Simulation summary

When γ-TiCu (P4/nmm) is calculated with DFT-PBEsol, the N(E) within ~0.2 eV of EF is 0.595 states/eV per atom, the ⟨vF⟩ is 3.790 10⁵ m/s and the m.p. is 1173 K. When it is measured, the melting point is 1258 K.

We ran r2SCAN+D3(BJ)-ATM on Al5GaP6 (P31m) (+0.8% biaxial strain in the (0001) plane) and found that its volume per atom is 20.6 Å3/atom.

We ran DFT (LDA) on monoclinic ordered W0.5Mo0.5SSe (Cm) ((100) plane strained biaxially by -1.5%) and found that its effective mass of electrons is 0.57 m0.

We ran DFT-r2SCAN on monoclinic Au5Cu3Sn8 (C2/m) ((001) plane strained biaxially by +0.75%) and found that its longest Cu–neighbour distance in the first coordination sphere is 2.796 Å and its lattice strain Δd/d0 of the (001) planes is -0.807 %.

We ran DFT-PBE on monoclinic Sc4N3F3 (C2) (uniaxial strain ε = +1% along [100]) and found that its direction-averaged hole mass mh (harmonic mean) is 2.286 m0.

We ran DFT-PBEsol on rhombohedral ordered Hf0.5Ti0.5NbSi2 (R3m) and found that its N(E) within ~0.2 eV of EF is 0.626 states/eV per atom.

When tetragonal SrNi2Sb2 (P-4m2) is calculated with DFT-PBE, the volume per atom is 22.4 Å3/atom.

When Sr3HfTi2O9 (P4/mmm) (at 2.5 GPa) is calculated with vdW-DF, the direction-averaged hole mass mh (harmonic mean) is 1.287 m0.

We ran DFT-PBEsol on tetragonal PtNi3Al4 (P4/mmm) ((100) plane strained biaxially by +2%, remaining dimensions unchanged) and found that its calculated band gap Eg is 0.00 eV.

We ran DFT-PBE on a 2D slab of HfO2 and found that its a-axis length is 3.239 Å, its ⟨dNN⟩ is 2.104 Å, its thickness excluding van der Waals radii is 1.929 Å, its smallest first-neighbour distance of oxygen is 2.104 Å and its longest O–neighbour distance in the first coordination sphere is 2.104 Å.

We ran DFT-PBE on K2TaNbO6 (R3m) and found that its calculated minimum vertical band gap is 2.071 eV.

When rhombohedral PbSnSSe (R3m) ((0001) plane strained biaxially by +1%) is calculated with DFT-PBEsol, the a-axis length is 4.224 Å, the c-axis length is 20.26 Å, the ρ is 6.954 g cm⁻³, the ⟨dNN⟩ is 2.931 Å, the smallest first-neighbour distance of lead is 2.962 Å and the longest Pb–neighbour distance in the first coordination sphere is 3.038 Å.